Computed values

RbK3Na2As2 in P3m1, neutral Na vacancy (site 2 of 2), 32-atom cell / r2SCAN / calculated widest gap in the density of states around EF: 0.497 eV / calculated electronic gap between occupied and empty levels: 0.000 eV
Cd6HgS3Te4 in R3m, neutral Cd vacancy (site 4 of 6), 42-atom cell / r2SCAN / calculated widest gap in the density of states around EF: 0.458 eV / calculated electronic gap between occupied and empty levels: 0.000 eV
LaSc3O6 in R3 / HISS / calculated widest gap in the density of states around EF: 6.939 eV / calculated electronic gap between occupied and empty levels: 6.939 eV
LiLa2FeO6 in R-3, Ag substituting for Fe, 1 in 4 / DD-r2SCANH (remark: not the ground state) / calculated widest gap in the density of states around EF: 2.454 eV / calculated electronic gap between occupied and empty levels: 2.454 eV / net spin magnetization integrated over the cell: 9 μ_B / maximum spin magnetic moment on a single atom: 2.676 μ_B
In5GaP4As2 in P3m1 / r2SCAN0 / calculated widest gap in the density of states around EF: 1.885 eV / calculated electronic gap between occupied and empty levels: 1.885 eV
Ga3Al5PAs7 in Pm, neutral V_{Al} (site 3 of 5), 32-atom simulation cell / HSE06 / calculated widest gap in the density of states around EF: 1.587 eV / calculated electronic gap between occupied and empty levels: 0.000 eV
cubic barium tin oxide / HSE06 / calculated widest gap in the density of states around EF: 2.608 eV / calculated electronic gap between occupied and empty levels: 2.608 eV; vs expt.: band gap 3.1 eV (perovskite)
SrMnF6 in R-3m / HISS / calculated widest gap in the density of states around EF: 6.375 eV / calculated electronic gap between occupied and empty levels: 6.375 eV / maximum spin magnetic moment on a single atom: 2.656 μ_B
KVS2O8 in C2/m / HSE06 (remark: doubtful) / calculated widest gap in the density of states around EF: 2.824 eV
KIBr2 in R-3m, neutral I_{Br}, 28-atom simulation cell / PBEsol / calculated widest gap in the density of states around EF: 1.757 eV / calculated electronic gap between occupied and empty levels: 1.757 eV
In3AlO6 in P-6m2, neutral Al-on-In antisite (5-fold site), 30-atom cell / evGW@r2SCAN / calculated widest gap in the density of states around EF: 3.345 eV / calculated electronic gap between occupied and empty levels: 3.345 eV
CsHSe in R3m, neutral V_{Se}, 36-atom simulation cell / RS-DDH / calculated widest gap in the density of states around EF: 4.625 eV / calculated electronic gap between occupied and empty levels: 4.625 eV
LiScNiSi in F-43m, P_{Si}, on 1 of 8 sublattice sites / HSE06 / calculated widest gap in the density of states around EF: 0.830 eV / calculated electronic gap between occupied and empty levels: 0.000 eV
Mg2HgZn2Se5 in I-4m2 / r2SCAN / calculated widest gap in the density of states around EF: 1.405 eV / calculated electronic gap between occupied and empty levels: 1.405 eV
Zn2SnSiP4 in I-4, Se substituting for P, 1 in 16 / HSE06 (remark: doubtful: the run may have ended in a false, metastable or unconverged electronic or spin state) / calculated widest gap in the density of states around EF: 1.510 eV
Hg3AsS4Br in P6_3mc, In_{Hg}, on 1 of 12 sublattice sites / r2SCAN / calculated widest gap in the density of states around EF: 1.509 eV / calculated electronic gap between occupied and empty levels: 0.000 eV; vs expt.: Hg3AsS4Br (P63mc): optical gap 2.43 eV (taken as an indirect gap, at room temperature, from a Tauc plot of absorption, on a single crystal)